| Formula | Symmetry | Case | Method | Remark | Result | measured |
|---|---|---|---|---|---|---|
| Nb3P4Ta | Cc | Cc-type order, 50% pairs of dissimilar atoms | DFT-PBEsol | - | total-energy difference E − E(ordered C2) 0.158 meV/atom | - |
| Mg6O7Zn | R-3m | - | DFT-PBE | - | average electron effective mass 0.42 m0 | - |
| As2FeAlO6 | Pmm2 | - | r²SCAN+rVV10 | - | net spin moment 0.50 μ_B/atom | - |
| InMo3Se3 | P63/m | -1% (0001) biaxial strain | PET-OMat-S (machine-learned potential) | - | mean atomic volume 22.6 A^3/atom | - |
| AlAs4Ga2In | P-4m2 | -2.4% strain applied along the [100] axis | PET-OMAD-S+D3(BJ) (machine-learned potential) | - | strain energy 3.811 meV/atom; uniaxial tensile stress (negative in compression) -2.227 GPa | - |
| CHf2N2Zr | Imm2 | - | PET-OMAD-S (machine-learned potential) | without LO-TO splitting | ω_max(Γ) 622 1/cm | - |
| Co5Ge6HfNi | Cmm2 | - | DFT-PBEsol | - | mean atomic volume 12.8 A^3/atom | - |
| Na3O9Sb2Ta | P-3m1 | - | MACE-MPA-0+D3(BJ) (machine-learned potential) | - | mean atomic volume 12.3 A^3/atom | - |
| CdLiO4P | I-4 | +1.6% biaxial strain in (110), no Poisson relaxation | DFT-PBE | - | lowest zone-center optical phonon frequency (negative if imaginary) 132.6 1/cm; mean electronic dielectric constant ε∞ 2.754; long-wavelength refractive index n∞ averaged over polarisation directions 1.660 | - |
| In2P2Sr | P63/mmc | +3% strain applied along the [0001] axis | DFT (LDA) | - | calculated E_gap 0.33 eV | - |
| platinum | Im-3m | - | DFT-r2SCAN | - | mean atomic volume 15.5 A^3/atom | Pt (Fm-3m): volume 15.08 Å³/atom (diffraction) |
| BiO7SbY2 | Imma | - | DFT-PBE | - | crystal density 6.623 g/cc; ⟨dNN⟩ 2.136 angstrom; unit-cell edge length a 7.506 angstrom; b-axis lattice constant 7.658 angstrom; cell length c 10.83 angstrom; mean Sb-site bond distance (CN = 6) 2.005 angstrom | - |
| CrCsP2Te7 | C2 | -2% strain applied along the [100] axis | DFT-PBE | - | longest Cr–neighbour distance in the first coordination sphere 2.748 angstrom; average lateral strain 0.714 % | - |
| NiRuSiSn | Pmn21 | +1.6% (100) biaxial strain | DFT-r2SCAN | - | average DOS within approximately ±0.2 eV of the Fermi level 0.428 states/eV per atom | - |
| ruthenium disulfide | Pa-3 | keeping the RuSe2 lattice | DFT-PBEsol | without LO-TO splitting | ω_max(Γ) 333 1/cm | - |
| Ca2O6SiTi | P4/mmm | +1% strain applied along the [110] axis | RPBE | - | calculated Eg^dir 2.505 eV | - |
| MoSe4W | P21/m | -1.2% strain applied along the [100] axis | SevenNet-l3i5+D3(BJ) (machine-learned potential) | - | mean atomic volume 20.5 A^3/atom | - |
| Al4SeS3 | P-3m1 | P-3m1 order with 0% unlike pairs | RPBE+D3 | - | enthalpy of formation -0.87 eV/atom | - |
| Ti2CN | R-3m | - | MACE-MPA-0 (machine-learned potential) | - | enthalpy of formation -1.35 eV/atom | - |
| Cu2O4SnZn | P-3m1 | - | DFT (LDA) | - | average DOS within approximately ±0.2 eV of the Fermi level 0.563 states/eV per atom | - |
| Ba2SnTiO6 | P4/mmm | +0.5% biaxial strain in the (110) plane | DFT-PBE | - | unit-cell edge length a 4.124 angstrom; cell length c 8.238 angstrom; crystal density 6.368 g/cc; ⟨dNN⟩ 2.198 angstrom; shortest O–neighbor distance in the first coordination shell 1.977 angstrom; longest O–neighbour distance in the first coordination sphere 2.142 angstrom | - |
| chromium(III) oxychloride | - | 2D slab | PBE+U | without LO-TO splitting | ω_max(Γ) 595 1/cm | - |
| CdLaLiSb2 | Pmmm | - | DFT-PBEsol | - | crystal density 6.602 g/cc; ⟨dNN⟩ 2.988 angstrom; unit-cell edge length a 4.256 angstrom; b-axis lattice constant 4.309 angstrom; cell length c 6.881 angstrom; average distance from the Sb site to the atoms in its nearest-neighbour shell 2.886 angstrom | - |
| hafnium disulfide | P21/c | - | DFT-PBE | - | mean atomic volume 20.3 A^3/atom | - |